r2SCAN+D4 predicts that chalcopyrite CdSiP₂ (remark: without LO-TO splitting) has an ω_max(Γ) of 485 cm^-1.

HSEsol predicts that LiF in Fm-3m (remark: without LO-TO splitting) has an ω_max(Γ) of 315 cm^-1. Experimentally, it has a highest zone-centre phonon of 305.2 cm⁻¹.

rVV10 predicts that FePS₃ in C2/m, no. 12 (remark: without LO-TO splitting) has an ω_max(Γ) of 533 cm^-1. Experimentally, it has a highest zone-centre phonon of 580 cm⁻¹ (at room temperature, by Raman scattering, on a single crystal).

r2SCAN+rVV10 predicts that monoclinic LaVO₄ (remark: without LO-TO splitting) has an ω_max(Γ) of 900 cm^-1. As measured, LaVO4 (P21/c) has a highest zone-centre phonon of 882 cm⁻¹ (single crystal, polarized Raman).

GGA-PBE predicts that xenotime ErPO₄ (remark: without LO-TO splitting) has an ω_max(Γ) of 1017 cm^-1. When it is measured, the highest zone-centre phonon is 1058 cm⁻¹ (295 K, micro-Raman).

HSE predicts that EuPd₂Si₂ in I4/mmm, no. 139 (remark: without LO-TO splitting) has an ω_max(Γ) of 331 cm^-1. As measured, EuPd2Si2 (I4/mmm) has a highest zone-centre phonon of 339 cm⁻¹ (tetragonal ThCr2Si2-type, single crystal, 300 K, Raman scattering).

r2SCAN+rVV10 gives chalcopyrite AgGaS₂ in I4̄2d, no. 122 (remark: without LO-TO splitting) an ω_max(Γ) of 367 cm^-1. Experiment gives AgGaS2 (I-42d) a highest zone-centre phonon of 368 cm⁻¹ (a transverse E mode).

B3LYP predicts that rocksalt LaS (remark: without LO-TO splitting) has an ω_max(Γ) of 246 cm^-1.

revPBE predicts that YbVO₄ in I4₁/amd, no. 141 (remark: without LO-TO splitting) has an ω_max(Γ) of 850 cm^-1. In the lab, it shows a highest zone-centre phonon of 898 cm⁻¹ (Raman).

r2SCAN+D3 gives Sn4As3 in R-3m (remark: without LO-TO splitting) an ω_max(Γ) of 173 cm^-1. In the lab, Sn4As3 (R3m) shows a highest zone-centre phonon of 178 cm⁻¹ (single crystal, polarized Raman).

revPBE predicts that rock-salt TmTe in Fm-3m (4f electrons in the valence) (remark: without LO-TO splitting) has an ω_max(Γ) of 111 cm^-1. In experiments on it, the zone-centre TO phonon is 115 cm⁻¹ (IR reflectivity).

SCAN predicts that cubic SrF2 in Fm-3m (remark: without LO-TO splitting) has an ω_max(Γ) of 300 cm^-1. Experiment gives SrF2 (Fm-3m) a highest zone-centre phonon of 383 cm⁻¹ (fluorite, 300 K).

SCAN gives TmPO4 in I41/amd (remark: without LO-TO splitting) an ω_max(Γ) of 1073 cm^-1. When it is measured, the highest zone-centre phonon is 1061 cm⁻¹ (295 K, micro-Raman).

BLYP predicts that stannite-type Cu₂CoSnS₄ (remark: without LO-TO splitting) has an ω_max(Γ) of 287 cm^-1.

PBE+D3 gives KPb₂Cl₅ in P2₁/c, no. 14 (remark: it relaxed far from the starting structure; without LO-TO splitting) an ω_max(Γ) of 213 cm^-1.

B3LYP predicts that orthorhombic perovskite NdGaO₃ (remark: without LO-TO splitting) has an ω_max(Γ) of 661 cm^-1.

HSEsol gives B3 AlAs (remark: without LO-TO splitting) an ω_max(Γ) of 365 cm^-1. Experiment gives AlAs (F-43m) a highest zone-centre phonon of 363 cm⁻¹ (zinc blende, Raman).

vdW-DF-cx gives cubic CdF₂ (remark: without LO-TO splitting) an ω_max(Γ) of 304 cm^-1. Experimentally, it has a highest zone-centre phonon of 315 cm⁻¹ (300 K, Raman scattering).

rVV10 predicts that spinel ZnCr₂O₄ (remark: without LO-TO splitting) has an ω_max(Γ) of 647 cm^-1. In the lab, it shows a highest zone-centre phonon of 684 cm⁻¹ (cubic normal spinel, powder, 300 K, Raman).

BEEF-vdW gives rocksalt SnTe in Fm3̄m, no. 225 (remark: negative for an imaginary frequency, so the structure is unstable in this method; without LO-TO splitting) an ω_max(Γ) of -58 cm^-1. When it is measured, the zone-centre TO phonon is 3.2 meV (rock salt, 4 K).

rev-vdW-DF2 predicts that CoSb₃ skutterudite (remark: without LO-TO splitting) has an ω_max(Γ) of 263 cm^-1. Experimentally, CoSb3 (Im-3) has a highest zone-centre phonon of 275 cm⁻¹ (skutterudite, infrared-active Fu mode, far-infrared reflection).

revPBE gives Ba₂CuTeO₆ in C2/m, no. 12 (remark: it relaxed far from the starting structure; without LO-TO splitting) an ω_max(Γ) of 622 cm^-1.

r2SCAN+rVV10, harmonic gives orthorhombic Sb₂Se₃ in Pnma, no. 62 (remark: without LO-TO splitting) an ω_max(Γ) of 230 cm^-1. Measurements on Sb2Se3 (Pnma) find a highest zone-centre phonon of 213 cm⁻¹ (at 300 K, by Raman spectroscopy, on a single crystal).

r2SCANh gives diamond cubic Si in Fd3̄m, no. 227 (remark: without LO-TO splitting) an ω_max(Γ) of 526 cm^-1. As measured, it has a highest zone-centre phonon of 520 cm⁻¹ (diamond cubic, single crystal, micro-Raman).

AM05 predicts that huanzalaite (MgWO₄) (remark: without LO-TO splitting) has an ω_max(Γ) of 904 cm^-1. Measurements on it find a highest zone-centre phonon of 916.8 cm⁻¹ (wolframite, 298 K, highest Raman-active mode, Ag; infrared modes not listed, Raman spectroscopy).

r2SCAN+rVV10 predicts that tellurantimony (Sb₂Te₃) (remark: without LO-TO splitting) has an ω_max(Γ) of 172 cm^-1. Experimentally, Sb2Te3 (R-3m) has a highest zone-centre phonon of 165 cm⁻¹ (rhombohedral, Raman spectroscopy).

BLYP predicts that fluorite CaF₂ (remark: without LO-TO splitting) has an ω_max(Γ) of 303 cm^-1. As measured, CaF2 (Fm-3m) has a highest zone-centre phonon of 320 cm⁻¹ (fluorite, Raman spectroscopy).

optB88-vdW gives B1 BaSe (remark: without LO-TO splitting) an ω_max(Γ) of 108 cm^-1. Experiment gives it a highest zone-centre phonon of 100 cm⁻¹ (infrared reflection TO mode).

OFR2 predicts that NaCl-type CaSe (remark: without LO-TO splitting) has an ω_max(Γ) of 186 cm^-1. Measurements on it find a highest zone-centre phonon of 168 cm⁻¹ (single crystal, infrared reflection).

rev-vdW-DF2 gives chalcopyrite ZnGeP₂ in I4̄2d, no. 122 (remark: without LO-TO splitting) an ω_max(Γ) of 378 cm^-1. In the lab, ZnGeP2 (I-42d) shows a highest zone-centre phonon of 399 cm⁻¹ (optical phonon spectroscopy).

GGA-PBEsol gives pyrochlore Y₂Ti₂O₇ (remark: without LO-TO splitting) an ω_max(Γ) of 772 cm^-1.

optB88-vdW gives Ca₁₂Al₁₄O₃₃ in I4̄, no. 82 (remark: without LO-TO splitting) an ω_max(Γ) of 910 cm^-1.